Simulation summary

Calculations on CoNiInBi (Pmn2_1, no. 31) with LAK yield a density of electronic states g(E) within roughly 0.4 eV on either side of the Fermi level of 0.695 states/eV per atom. Calculations on Ta2Zn3Pt3 (Pmc21) (2 + 2 superlattice) with DFT (PBEsol) yield a volume of 15.2 Å3/atom. With PET-MAD-S 1.6 (machine-learned potential), we obtain for LiLaCu2P2 (P-3m1, no. 164) a K0 of 87 GPa. With PET-OMat-S (machine-learned potential), we obtain for VPt4 (I4/m, no. 87) a modulus of rigidity (Hill average) of 82.10 GPa, an E_Hill of 220.5 GPa, a C11 of 331.6 GPa, a C12 of 161.7 GPa, a C13 of 203.3 GPa and a C33 of 306.1 GPa. Calculations on Mo2NiPt (P2/m) (2 + 2 superlattice) with SevenNet-0 (machine-learned potential) yield a K0 of 239 GPa. Calculations on Sr2CdNBi (P4/mmm, no. 123) with DFT (PBEsol) yield a volume of 24.8 Å3/atom. With DFT (PBEsol), we obtain for Ba2Sr2Pt2AuZn (P3m1, no. 156) (superlattice period 4 + 4) a volume of 35.0 Å3/atom. Calculations on BaCaMg4Sb4 (Cmme, no. 67) (superlattice period 2 + 2) with r2SCAN meta-GGA yield a strong-absorption onset (α = 10 μm⁻¹) of 1.884 eV, an optical reflectance for 589 nm light of 43.87 %, a refractive index at 589 nm of 4.588, an extinction coefficient at 589 nm of 1.212, a refractive index at 193 nm of 0.793 and an extinction coefficient at 193 nm of 2.155. With DFT (PBEsol), we obtain for CdTiGa2 (P4/mmm, no. 123) a C33 of 187.8 GPa, a C44 of 47.66 GPa, an isotropic Poisson ratio (VRH) of 0.279, a longitudinal sound velocity vl (polycrystalline) of 4.830 km s⁻¹, an aggregate shear-wave velocity VS of 2.674 km s⁻¹ and a θD^el of 349.4 K. With DFT-LDA, we obtain for K4Sn4As2SbP (Cm, no. 8) (remark: doubtful: it includes the strain energy of another functional's geometry) a ΔHf of -0.38 eV/atom. With DFT (PBEsol), we obtain for ScInN2 (Pmn2_1, no. 31) (superlattice period 2 + 2) a θD^el of 402.4 K. With LAK, we obtain for Cd2SiGeN4 (I-4, no. 82) (superlattice period 3 + 3) a volume of 12.9 Å3/atom. Calculations on Mg3ZnSe2S2 (Cmm2, no. 35) (superlattice period 1 + 1) with evGW@r2SCAN yield a median energy of optical excitations of 8.592 eV. Calculations on HfPb2 (Cmcm, no. 63) with rMS-RPBEl (remark: doubtful: it includes the strain energy of another functional's geometry) yield a ΔHf of 0.07 eV/atom. Calculations on wurtzite cadmium selenide (P6_3mc, no. 186) with PET-OMAD-S (machine-learned potential) yield a C44 of 12.45 GPa, an isotropic Poisson ratio (VRH) of 0.373, a longitudinal sound velocity vl (polycrystalline) of 3.528 km s⁻¹, an aggregate shear-wave velocity VS of 1.587 km s⁻¹ and a θD^el of 175.1 K. As measured, CdSe (P63mc) has a C44 of 13.17 GPa (single crystal, 298 K), a Poisson's ratio of 0.37, a longitudinal speed of sound of 3.57 km/s (single crystal, low temperature, resonant Brillouin scattering), a transverse speed of sound of 1.622 km/s (polycrystal, 295 K, ultrasonic pulse-echo) and a Debye temperature of 180 K. Calculations on Li2Au2Ni (Pmmn, no. 59) (superlattice period 2 + 2) with r2SCAN meta-GGA (remark: doubtful: it includes the strain energy of another functional's geometry) yield a ΔHf of -0.26 eV/atom.